SCAN predicts that pseudobrookite magnesium dititanate has a volume per atom of 11.3 A^3/atom. Experiment gives MgTi2O5 (Cmcm) a volume of 11.37 Å³/atom (diffraction).

PBE0 gives tetragonal Cu₂ZnSnSe₄ (CZTSe) (I4̄2m) a volume per atom of 23.4 A^3/atom. Experimentally, Cu2ZnSnSe4 (I-42m) has a volume of 22.93 Å³/atom (diffraction).

r2SCAN-L gives perovskite barium zirconium sulfide (Pnma) a volume per atom of 25.0 A^3/atom.

AM05 predicts that GdRh2 (Fd-3m) has a volume per atom of 17.3 A^3/atom.

vdW-DF-cx predicts that alpha-germanium monosulfide has a volume per atom of 20.0 A^3/atom. Measurements on it find a volume of 20.54 Å³/atom (diffraction).

r²SCAN predicts that L12 ScAl3 (Pm-3m) has a volume per atom of 17.1 A^3/atom.

revPBE+D3 gives Ti4O7 (P-1) a volume per atom of 10.5 A^3/atom. Experimentally, it has a volume of 10.60 Å³/atom (diffraction).

RPBE predicts that monoclinic KPb₂Cl₅ (potassium lead chloride) (P2₁/c) has a volume per atom of 36.9 A^3/atom. Experimentally, KPb2Cl5 (P21/c) has a volume of 27.44 Å³/atom (diffraction).

BLYP predicts that L21 Pd₂HfIn has a volume per atom of 18.9 A^3/atom.

AM05 predicts that BiTaO4 (Pnna) has a volume per atom of 13.9 A^3/atom. Measurements on BiTaO4 (Pnna) find a volume of 13.72 Å³/atom (diffraction).

HSE06+D3 gives monoclinic BaAl₄Se₇ (Pc) a volume per atom of 25.1 A^3/atom. Experiment gives BaAl4Se7 (Pc) a volume of 25.32 Å³/atom (93 K, diffraction).

HSE predicts that Ba3Sr2Ti5O15 (C2/m) has a volume per atom of 12.3 A^3/atom.